First-principles data

CoNiO₄ [No. 166], under uniaxial strain of -1.5% in the [11-20] direction
functional: PBE+D3(BJ)
magnetization M: 0.16 μB per atom

NaMg₁₄V [No. 187]
functional: MACE-MPA-0 (machine-learned potential)
average volume per atom: 22.8 Å^3/atom

cobalt mononitride [No. 216], -3.6% [111] uniaxial strain, lateral dimensions fixed
functional: PET-OMAD-S (machine-learned potential)
wavenumber of the lowest-lying optical phonon at the Brillouin zone centre (negative if imaginary): 658.3 1/cm

indium(III) antimonide [No. 194]
functional: GGA-PBE
average volume per atom: 29.3 Å^3/atom
experimental value: InSb (F-43m): volume = 33.98 Å³/atom (diffraction)

ScWAs₂ [No. 187], under 7.5 GPa
functional: GGA-PBEsol
average volume per atom: 17.2 Å^3/atom

Cd₃MgSe₃Te [No. 156], under uniaxial strain of +0.5% in the [11-20] direction
functional: GLLB-SC
reciprocal of the direction-averaged inverse hole effective mass: 0.471 m_0

Al₂PAs [No. 156], [0001]–[1-100] shear strain: +3.6%
functional: GGA-PBE
remark: doubtful
conduction-band effective mass: 0.41 m_0

Ti₃Fe₅ [No. 229]
functional: EAM (force field)
average volume per atom: 13.3 Å^3/atom

IrCo₇ [No. 187], -1.5% (0001) biaxial strain
functional: GGA-PBEsol
magnetization M: 1.47 μB per atom

W3ReSe8 [P-6m2], at 4.5 GPa
functional: GGA-PBE
density of states N(E) averaged over approximately EF ± 0.4 eV: 0.261 states/eV per atom

CdZn₂S₃ [No. 119], +1% (001) biaxial strain
functional: GGA-PBE
unit cell dimension a: 3.988 Å
c: 16.76 Å
theoretical density: 4.228 g cm⁻³
mean nearest-neighbour distance: 2.408 Å
shortest Zn–neighbor distance in the first coordination shell: 2.379 Å
first-shell Zn bond distance (max.): 2.384 Å

Co₄SnP [No. 187], under 4 GPa
functional: GGA-PBE
density of states N(E) averaged over approximately EF ± 0.2 eV: 0.980 states/eV per atom
electron spin polarization in an energy window around EF: -7.14 %
maximum atom-resolved spin moment: 0.495 Bohr magnetons

CdInGaO₄ [No. 74], -1.5% (100) biaxial strain
functional: LDA
conduction-band effective mass: 0.15 m_0

Ag2La2Si3O10 [I4/mmm]
functional: r²SCAN
average volume per atom: 11.1 Å^3/atom

Mo2Co2Ni [I4/mmm], +1.5% biaxial strain in the (110) plane
functional: GGA-PBEsol
density of states N(E) averaged over approximately EF ± 0.2 eV: 1.133 states/eV per atom
electron spin polarization in an energy window around EF: -54.28 %
maximum atom-resolved spin moment: 1.119 Bohr magnetons
E(ε) − E(0): 2.768 meV per atom
mean in-plane stress (negative in compression): 2.274 GPa

ZnAl2 [P-3m1], -3% biaxial strain in the (0001) plane
functional: GGA-PBE
remark: doubtful: the k-mesh, or the interpolation on it, may be too coarse
average volume per atom: 15.5 Å^3/atom